DFT results

alpha-Zr2N2S
functional: r2SCAN+rVV10
mass density: 5.56 g/cm³
energy above the convex hull of competing phases: 11 meV atom⁻¹
cohesion energy: 6.95 eV per atom

Ga2AlP3 [Pmma]
functional: DFT-r2SCAN
bulk modulus B: 83 GPa

IrV6Si [Pm-3, no. 200]
functional: DFT-r2SCAN
formation energy: -0.52 eV per atom

SrAl2O7B2 [R-3c, no. 167]
functional: DFT-HSE06
calculated band gap: 6.42 eV

In5RbTe8 [I-4m2, no. 119], temperature: 300
functional: r2SCAN+rVV10
phonon thermal conductivity along the c axis at room temperature from r2SCAN Boltzmann transport calculations: 0.37 W/m·K

(110)-oriented MgSr2TeO6 surface [I4/m, no. 87]
functional: DFT-r2SCAN
surface energy per unit area: 1.41 J/m^2

BeAg2SiO4 [I-4, no. 82]
functional: DFT-PBEsol
net magnetic moment μ: 0.00 μ_B/atom

NiAs-type MgTe [P63/mmc, no. 194]
functional: DD-r2SCANH with spin-orbit coupling
calculated band gap: 1.74 eV
expt.: MgTe (zincblende, F-43m): band gap = 3.4 eV (direct, low temperature)

In2P3N7 [P-421m, no. 113]
functional: DFT-HSE06
calculated band gap: 2.92 eV

Bi3LuPbSi3O13 [P63, no. 173], temperature: 300
functional: DFT-r2SCAN
κ_L along the highest-κ direction at room temperature (r2SCAN, BTE): 1.45 W/m·K
directionally averaged lattice thermal conductivity κ_l at room temperature for a monoisotopic composition (Peierls–Boltzmann equation, r2SCAN): 1.38 W/m·K
fractional four-phonon contribution to the inverse lifetime of heat-carrying phonons at room temperature from Boltzmann transport theory at the r2SCAN level: 10.1 %
phonon mean free path at 50% cumulative lattice thermal conductivity at room temperature (BTE, r2SCAN): 29.2 nm
a-axis lattice thermal conductivity at room temperature (r2SCAN, phonon BTE): 1.34 W/m·K
b-axis κ_l at room temperature obtained by solving the BTE with the r²SCAN functional: 1.34 W/m·K

InZnPS [R3m, no. 160]
functional: DFT-HSE06
electron complexity factor (HSE06): 0.9
effective mass m* of electrons along the axis of smallest mass from the HSE06 hybrid functional: 0.16 m0
HSE06 conduction-band effective mass in the heavy-mass direction: 0.17 m0
smallest HSE06 direct gap between the first and second conduction bands near the band edge: 1.19 eV
assured electron complexity factor (HSE06): 0.9
assured conduction-band density of states effective mass at the HSE06 level: 0.16 m0

AlGaOs2RuSi3 [P-1, no. 2]
functional: DFT-r2SCAN
average volume per atom: 14.2 Å³/atom

Ni3ZnF8 [R-3, no. 148]
functional: r2SCAN+U
bulk modulus B: 137 GPa

RhPO4 [Imma, no. 74]
functional: DFT-HSE06
calculated band gap: 3.14 eV

Bi2O2Te [I4/mmm, no. 139]
functional: DFT-HSE06
calculated minimum direct energy gap: 1.66 eV

normal spinel SnMg2O4 [Fd-3m, no. 227]
functional: DFT-HSE06
calculated band gap: 3.77 eV

Ni7Mn2Ho3 [R-3m, no. 166]
functional: DFT-r2SCAN
formation energy: -0.40 eV per atom

RhLa2CN2 [Immm, no. 71]
functional: r2SCAN+rVV10
average volume per atom: 15.7 Å³/atom

Be2SiO4 [I-42d, no. 122], temperature: 300, mass of: Si, mass: 72.6
functional: Boltzmann equation in r2SCAN, with Si's mass set to 72.6
average lattice thermal conductivity at room temperature (BTE, r2SCAN) with the atomic mass of one element changed: 66.20 W/m·K
largest principal value of the r2SCAN BTE lattice thermal conductivity tensor at room temperature with the mass of one element artificially altered: 67.72 W/m·K
κ_lat along the lowest-conductivity axis (T = 300 K, BTE, r²SCAN, mass of one atomic species changed): 65.44 W/m·K
lattice thermal conductivity anisotropy κ_max/κ_min at room temperature with one element's mass changed (BTE, r2SCAN): 1.03
isotopically pure average lattice thermal conductivity at room temperature (r2SCAN, BTE, one element's mass changed): 68.45 W/m·K
mean fractional linewidth ⟨Γ/ω⟩ at room temperature from the phonon BTE (r2SCAN, one element assigned a different mass): 0.34 %

BeZn3Se4 [P-43m, no. 215]
functional: DFT-r2SCAN
ε_∞ (r2SCAN): 6.16

MoZrLi2O6 [R3, no. 146]
functional: r2SCAN+U with the gap of HSE06, with independent particles
extinction coefficient k of the film at 248 nm: 1.54
index of refraction of the film at 248 nm: 3.01

Li2Zr2N3 [R-3m]
functional: r2SCAN+rVV10
formation energy: -1.53 eV per atom

(100)-oriented AgTe surface [Fm-3m, no. 225]
functional: r2SCAN+rVV10
surface energy per unit area: 0.45 J/m^2

VLiO2 [I41/amd, no. 141]
functional: DFT-r2SCAN
remark: the magnetic order is undecided
net magnetic moment μ: 0.00 μ_B/atom

V2Ga2PtTe7 [R3m, no. 160], temperature: 300
functional: r2SCAN+D4
fractional four-phonon contribution to the inverse lifetime of heat-carrying phonons at room temperature from Boltzmann transport theory at the r2SCAN level: 8.8 %
phonon mean free path at 50% cumulative lattice thermal conductivity at room temperature (BTE, r2SCAN): 60.9 nm

(021)-oriented In3Li2Ge3 surface [Imm2, no. 44]
functional: DFT-PBEsol
surface energy per unit area: 0.69 J/m^2

ordered Ge0.5Si0.5 [P-3m1, no. 164]
functional: DFT-HSE06
formation energy: 0.03 eV per atom

Ir4TbB4 [P42/n, no. 86]
functional: r2SCAN+rVV10, from the Fermi surface
average Drude plasma frequency: 2.48 eV

RbBaP [P63/mmc]
functional: DFT-HSE06
calculated minimum direct energy gap: 1.57 eV
calculated fundamental gap including spin–orbit effects: 1.31 eV

Na2Ta4O11 [R-3c]
functional: r2SCAN+U
G-modulus: 57.9 GPa
Young's modulus E: 156 GPa

Ta3N [Immm, no. 71]
functional: rev-vdW-DF2
formation energy: -0.66 eV per atom

VSi2 [Fddd, no. 70]
functional: DFT-r2SCAN
formation energy: -0.44 eV per atom
expt.: VSi2 (P6422): formation enthalpy = -112.4 kJ/mol, or -0.3883 eV/atom (powder, high-temperature calorimetry)